Simulation summary

BaSrHfNbO6 in Pmmm
functional: r2SCAN
density of states within about 0.2 eV of the Fermi level: 0.281 states/eV per atom

cadmium zinc sulfide CdZn<sub>4</sub>S<sub>5</sub> in P3m1, +2% biaxial strain in the (0001) plane
functional: PBE
hole mass (harmonic mean over directions): 0.655 m_e

magnesium tin sulfide MgSnS<sub>3</sub> in P1
functional: LDA
hole mass (harmonic mean over directions): 1.005 m_e

MgCd<sub>5</sub>S<sub>3</sub>Se<sub>3</sub> in P3m1
functional: WC
hole mass (harmonic mean over directions): 0.261 m_e

CdPbO2 in P4mm, at 3 GPa
functional: HSE06@PBE
theoretical smallest direct gap: 2.655 eV

Co-Cu-Al compound CoCu<sub>2</sub>Al in P2/m
functional: revTPSS
remark: doubtful: it includes the strain energy of another functional's geometry
formation energy: -0.13 eV/atom

hafnium zirconium oxide Hf<sub>2</sub>Zr<sub>3</sub>O<sub>10</sub> in I4/mmm, +3.6% biaxial strain in the (001) plane
functional: mBJ
mean electron effective mass: 1.26 m_e

calcite-type iron(II) carbonate, -0.8% biaxial strain in the (0001) plane
functional: LAK
density of states within about 0.2 eV of the Fermi level: 0.826 states/eV per atom
spin polarisation near the Fermi level: -100 %
largest spin moment on one atom: 3.687 μB
measured: unstrained FeCO3 (calcite type, R-3c): ordered moment 5 μB (for Fe, neutron diffraction)

Pb2Mg3S4Se in Imm2
functional: PBE
theoretical smallest direct gap: 1.390 eV

pyrochlore Y2Hf2O7 in Fd-3m, -2% uniaxial strain along [001]
functional: PBE
energy relative to the unstrained cell: 4.443 meV/atom
uniaxial stress, positive in tension: -5.229 GPa

GaBP<sub>2</sub> in P-4m2
functional: LDA
lowest optical phonon at the zone centre (negative if imaginary): 162.0 cm⁻¹

cesium zirconium tungsten chloride Cs<sub>2</sub>ZrWCl<sub>6</sub> in P-3m1
functional: optB88-vdW
volume: 27.2 Å³/atom

platinum palladium nickel silicide PtPd<sub>2</sub>NiSi<sub>4</sub> in Pm
functional: MACE-MPA-0 (machine-learned potential)
volume: 14.2 Å³/atom

pyrophanite (MnTiO3) in R-3, +1% uniaxial strain along [0001]
functional: PW91
largest spin moment on one atom: 4.218 μB
measured: unstrained MnTiO3 (R-3): ordered moment 4.529 μB (for Mn, 5 K, neutron powder diffraction)

mercury zinc sulfide HgZnS<sub>2</sub> in Cm, +1.5% uniaxial strain along [010]
functional: HSE06@PBE
theoretical smallest direct gap: 1.492 eV

cadmium tin antimonide CdSnSb<sub>2</sub> in P3m1, +3% uniaxial strain along [0001]
functional: r2SCAN
density of states within about 0.2 eV of the Fermi level: 0.245 states/eV per atom
energy relative to the unstrained cell: 5.791 meV/atom
uniaxial stress, positive in tension: 1.806 GPa